DFT results

hybrid DFT (HSE06) predicts that Cd3HgZn2S6 in P3m1, No. 156 has a calculated smallest direct gap of 1.827 eV. DFT (r2SCAN) predicts that InAl2N3 in Imm2, No. 44 (biaxially strained by +3.6% in the (001) plane) has a calculated smallest direct gap of 2.259 eV. hybrid DFT (HSE06) predicts that B3N2P in I-4m2 (at 20 GPa) has a calculated smallest direct gap of 2.592 eV. hybrid DFT (HSE06) predicts that Ti2SSeTe2 in Imm2 has a calculated smallest direct gap of 0.469 eV. hybrid DFT (HSE06) gives CsTlLi2Sn2S4 in Cm, No. 8 (remark: doubtful: it relaxed to a cell whose proportions differ from the given one's by over 8%) a calculated smallest direct gap of 2.034 eV and a hole mass (harmonic mean over directions) of 1.263 m_e. DFT (r2SCAN) gives delafossite AgAlO2 in R-3m, No. 166 (biaxially strained by -1.5% in the (10-10) plane) a calculated smallest direct gap of 3.258 eV. HSE12+SOC gives In3Al2P3Sb2 in R3m a calculated smallest direct gap of 0.215 eV. RS-DDH gives CsSbCl6 in R-3, No. 148 (biaxially strained by -2.4% in the (0001) plane) a calculated smallest direct gap of 4.853 eV. hybrid DFT (HSE06) gives RbKNaBi in F-43m, No. 216 a calculated smallest direct gap of 0.547 eV and a hole mass (harmonic mean over directions) of 0.179 m_e. B3PW91 predicts that CuAgGa2Br8 in C2 has a calculated smallest direct gap of 3.729 eV. hybrid DFT (HSE06) predicts that MgZn3S2Se2 in R3m, No. 160 (uniaxial strain ∥ [0001]: +1%, transverse dimensions constant) has a calculated smallest direct gap of 2.578 eV. DD-r²SCANH predicts that CsRbAg2Te2 in P-3m1 (on the lattice of CsKAg2Te2) has a calculated smallest direct gap of 1.473 eV. hybrid DFT (HSE06) gives Zn4Mg2Se4TeS in Cm, No. 8 a calculated smallest direct gap of 1.837 eV. hybrid DFT (HSE06) predicts that CaMgO2 in Pmmn, No. 59 (ε_biax = +2.4% in the (001) plane, all other strains zero) has a calculated smallest direct gap of 5.516 eV. DD-PBE0 predicts that Mg3N2 in R-3c, No. 167 has a calculated smallest direct gap of 2.394 eV. In the lab, Mg3N2 (Ia-3) shows a band gap of 2.8 eV. hybrid DFT (HSE06) predicts that CaBi2ZrO6 in R3, No. 146 (pressure: 1.5 GPa) has a calculated smallest direct gap of 4.399 eV. r²SCAN+SOC predicts that CdMg3SeTe3 in Amm2, No. 38 has a calculated smallest direct gap of 1.618 eV. HSEsol gives GaBP2 in P-4m2, No. 115 (uniaxial strain ∥ [100]: +1.6%, transverse dimensions constant) a calculated smallest direct gap of 1.297 eV. hybrid DFT (HSE06) gives ordered Al0.5In0.5O in I4mm, No. 107 (uniaxial strain ∥ [110]: +2%, transverse dimensions constant) a calculated smallest direct gap of 3.303 eV. M06-SX predicts that Pb3Zr2HfO9 in P3m1, No. 156 has a calculated smallest direct gap of 4.466 eV. mBJ gives Sn3Ge3Se2Te4 in Cm, No. 8 (remark: doubtful: the cell's symmetry or starting geometry may have kept it from a lower structure) a calculated smallest direct gap of 0.586 eV. hybrid DFT (HSE06) predicts that BeO in Fm-3m, No. 225 has a calculated smallest direct gap of 10.63 eV. When BeO (P63mc) is measured, the band gap is 10.59 eV (ground-state structure, not zinc-blende). hybrid DFT (HSE06) gives BaBiAsO6 in P312, No. 149 (lattice fixed to that of SrBiAsO6) a calculated smallest direct gap of 3.399 eV. hybrid DFT (HSE06) gives Sr2AuAs in R-3m a calculated smallest direct gap of 0.914 eV.